Task: estimate the GGA-PBE result for cubic barium aluminum tantalate in Fm$\bar{3}$m.
Answer: theoretical E$_{gap}$ 3.64 eV

Q: What does HSE06@PBE give for orthorhombic Ge$_2$N$_2$O in Imm2 ([010] axis strained uniaxially by +1.5%)?
A: The theoretical E$_{gap}$ is 3.70 eV.

Q: What does r²SCAN give for Ga2PAs in P3m1?
A: The theoretical E$_{gap}$ is 1.43 eV.
In the lab, Ga2PAs (alloy, F-43m) shows a band gap of 2.0 eV (300 K).

Q: What does WC give for γ-SnCu$_3$?
A: The theoretical E$_{gap}$ is 0.00 eV.
Experiment gives SnCu3 (phase not stated) a band gap of 0 eV (a metal, no gap).